## BiGa3 in P63/mmc, no. 194
r2SCAN results
remark: doubtful: it relaxed to a cell whose proportions differ from the given one's by over 8%
cell volume per atom: 22.6 Å3/atom

## ditantalum silicide in I4/mcm, no. 140
r2SCAN results
cell volume per atom: 16.0 Å3/atom

## ZnHf2C in P63/mmc, no. 194
r2SCAN results
cell volume per atom: 16.3 Å3/atom

## Ti3O4 in Fmmm, no. 69
r2SCAN results
cell volume per atom: 10.0 Å3/atom

## Al3PtNb2 in P63/mmc, no. 194
PBEsol results
cell volume per atom: 15.4 Å3/atom

## γ-CsPbI3 in Pnma
r2SCAN results
cell volume per atom: 46.6 Å3/atom
experiment: volume = 47.46 Å³/atom (295 K, diffraction)

## Ni9Nb2Ti4 in Cm, no. 8
PBEsol results
cell volume per atom: 12.6 Å3/atom

## Al4InAs2Sb3 in Cm, no. 8
HSE06 results
cell volume per atom: 27.5 Å3/atom

## tetragonal zirconium dioxide
r2SCAN results
cell volume per atom: 11.3 Å3/atom
experiment: volume = 11.13 Å³/atom (diffraction)

## InGe in P4/mmm, no. 123
r2SCAN-L results
cell volume per atom: 22.8 Å3/atom

## Pt6ZnMg in Fm-3m, no. 225
OFR2 results
cell volume per atom: 14.8 Å3/atom

## gallium vanadate in Cmcm, no. 63
PBEsol results
cell volume per atom: 11.5 Å3/atom

## CuAu2Sn4 in P-1
r2SCAN results
cell volume per atom: 22.5 Å3/atom

## Cd3PbSe3S in Cm, no. 8
r2SCAN results
cell volume per atom: 28.9 Å3/atom

## Hf2Ru6C in Fm-3m
r2SCAN results
cell volume per atom: 14.0 Å3/atom

## Al3CoRh2 in P4/mmm, no. 123
r2SCAN results
cell volume per atom: 12.6 Å3/atom

## CsTlCu2Cl4 in I222
PET-OMAD-S+D3(BJ) (machine-learned potential) results
remark: doubtful: it relaxed to a cell whose proportions differ from the given one's by over 8%
cell volume per atom: 26.6 Å3/atom

## SrCa2Ni9 in R-3m
r2SCAN results
cell volume per atom: 14.6 Å3/atom

## AlIn2NP2 in Imm2, no. 44
PBEsol results
cell volume per atom: 19.6 Å3/atom

## SrSiF in C2/m, no. 12
PBEsol results
cell volume per atom: 19.7 Å3/atom

## Al3CuAg4 in P2/m, no. 10
r2SCAN results
cell volume per atom: 15.8 Å3/atom

## In4Ni4Co4Zr3Hf in P-43m, no. 215
HSE12s results
cell volume per atom: 15.9 Å3/atom

## BiCa8SbTe4Br2 in C222, no. 21
r2SCAN results
cell volume per atom: 32.1 Å3/atom

## YLa5Sb6 in C2/m, no. 12
PET-OMAD-S (machine-learned potential) results
cell volume per atom: 33.2 Å3/atom

## Eu2O2S in P-3m1, no. 164
PBEsol results
cell volume per atom: 17.0 Å3/atom

## Al2SiO5 in Cmcm, no. 63
PBEsol results
cell volume per atom: 9.3 Å3/atom
experiment: Al2SiO5 (P-1): volume = 9.17 Å³/atom (diffraction)

## MgScNiCu in F-43m
r2SCAN+rVV10 results
cell volume per atom: 15.2 Å3/atom

## Pt4Mo in I4/mmm, no. 139
r2SCAN+SOC results
cell volume per atom: 15.2 Å3/atom

## V2MoAu in P4/mmm
r2SCAN+D3(BJ)+SOC results
cell volume per atom: 14.5 Å3/atom

## Pd7Ag in C2/m, no. 12
PBEsol results
cell volume per atom: 14.8 Å3/atom

## B20 nickel monosilicide
PET-OMat-S (machine-learned potential) results
cell volume per atom: 11.4 Å3/atom
experiment: NiSi (Pnma): volume = 12.09 Å³/atom (diffraction)

## PbGeSe2 in Cm, no. 8
r2SCAN+rVV10 results
cell volume per atom: 27.6 Å3/atom